Calculated properties

PET-OMat-S (machine-learned potential) run on monoclinic ScIn2GaN4 (Cm, monoclinic), pressurized to 7.5 GPa finished: atomic volume = 14 Å³/atom
GGA-PBE run on rhombohedral InGaNSb (R3m, rhombohedral), biaxially strained by +1.6% in the (10-10) plane finished: density of states within about 0.2 eV of the Fermi energy = 0.256 states/eV per atom, half-trace of the in-plane stress tensor (compression negative) = 1.306 GPa
SCAN run on Li2RhGa (F-43m) finished: density of states within about 0.2 eV of the Fermi energy = 0.306 states/eV per atom, mean magnitude of the group velocity on the Fermi surface = 8.319 10⁵ m/s
PBE+D3(BJ) run on trigonal Al4Se3S (P3m1, trigonal) finished: harmonic mean of the directional hole effective masses = 0.465 m0, Hill-averaged shear modulus GH = 18.70 GPa, Young's modulus (Voigt–Reuss–Hill average) = 46.84 GPa, elastic stiffness constant C11 = 96.87 GPa, elastic stiffness constant C12 = 25.85 GPa
GGA-PBEsol run on trigonal MgCdHgS3 (P3m1, trigonal) finished: incompressibility = 59 GPa
LDA run on marcasite FeS2 (remark: doubtful) finished: static dielectric constant κ = 27 [experiment: FeS2 (Pa-3): static permittivity 24.11]
LDA run on cubic ScH2 (Fm-3m, cubic), at the lattice parameters of LuH2 finished: density of states within about 0.2 eV of the Fermi energy = 0.271 states/eV per atom, mean magnitude of the group velocity on the Fermi surface = 5.063 10⁵ m/s
LDA run on Ba6PtSnO2 (P4/mmm) finished: formation energy = -1.4 eV per atom
GGA-PBE run on monoclinic Ni4Si3Ge (Pm, monoclinic), biaxially strained by -1.5% in the (001) plane finished: maximum distance from Si to its first-shell neighbors = 2.710 Å, perpendicular strain ε⊥ along the (001) normal = 1.770 %
LDA run on PtZrTiS6, ultrathin sheet finished: calculated band gap Eg = 0.8 eV
r²SCAN run on tetragonal Nb6RhPt (P4/mmm, tetragonal) finished: density of states within about 0.2 eV of the Fermi energy = 0.904 states/eV per atom
PBE+D3(BJ) run on LaTe2 (P4/nmm) finished: atomic volume = 31 Å³/atom [experiment: volume 31.74 Å³/atom (diffraction)]